Calculated properties

AgP3 (I-42d, #122) was studied in HSE06 hybrid DFT, where its calculated band gap equals 1.19 eV.
BaBeSiO4 (P31c) was studied in HSE06 hybrid DFT, where its calculated band gap equals 6.36 eV.
Within r2SCAN meta-GGA, LiOsO2(OH)2 (Fdd2) is found to have a calculated band gap of 0.89 eV.
Within DD-r²SCANH with spin-orbit coupling, Ba3MgTi2O8 (P-3m1, #164) is found to have a calculated band gap of 7.35 eV.
HfBe2 (P6/mmm, #191) was studied in r2SCAN meta-GGA, where its calculated band gap equals 0.00 eV.
Within HSE06 hybrid DFT, IrTeI (F-43m, #216) is found to have a calculated band gap of 1.70 eV.
Within r²SCAN+rVV10, K2InCl4F (P4/mmm, #123) is found to have a calculated band gap of 4.00 eV.
Within HSE06 hybrid DFT, CsLiSO4 (F-43m) is found to have a calculated band gap of 7.03 eV.
Th6O3N3Te8 (Amm2) was studied in r²SCAN+rVV10, where its calculated band gap equals 0.00 eV.
Within HSE06 hybrid DFT, LuSCl (Pmmn, #59) is found to have a calculated band gap of 3.93 eV.
double perovskite La2ZnPtO6 was studied in r2SCAN meta-GGA, where its calculated band gap equals 2.10 eV.
Within DD-r²SCANH with spin-orbit coupling, CuZn2AlTe4 (I-42m) is found to have a calculated band gap of 2.22 eV.
Within HSE06 hybrid DFT, CuHg2AsS4 (Cm) is found to have a calculated band gap of 2.00 eV.
IrSn4 (I41/acd, #142) was studied in r2SCAN meta-GGA, where its calculated band gap equals 0.00 eV. In experiments on it, the band gap is 0 eV (a metal, no gap).
Within r²SCAN0, K3AcBr6 (R3, #146) is found to have a calculated band gap of 6.85 eV.
NaLiTiO3 (C2/m, #12) was studied in HSE06 hybrid DFT, where its calculated band gap equals 4.80 eV.
grattarolaite (Fe3O3(PO4)) (R3m) was studied in r²SCAN+U+rVV10, where its calculated band gap equals 2.77 eV.
Within HSE06 hybrid DFT, CsAg3Se2 (C2/m) is found to have a calculated band gap of 0.98 eV.
CuP2 (P21/c, #14) was studied in r2SCAN meta-GGA, where its calculated band gap equals 1.00 eV. As measured, CuP2 (P21/c) has a band gap of 1.55 eV (optical absorption edge at room temperature).
SrAgSi3 (I4mm, #107) was studied in r2SCAN meta-GGA, where its calculated band gap equals 0.00 eV.
Na5Li (P-6m2) was studied in r2SCAN meta-GGA, where its calculated band gap equals 0.00 eV.
LiCuGe (Cmcm, #63) was studied in r2SCAN meta-GGA, where its calculated band gap equals 0.00 eV.
ScPtBe (Pnma) (no spin) was studied in r2SCAN meta-GGA, where its calculated band gap equals 0.00 eV.
YMg3As3 (R3m, #160) was studied in HSE06 hybrid DFT, where its calculated band gap equals 1.24 eV.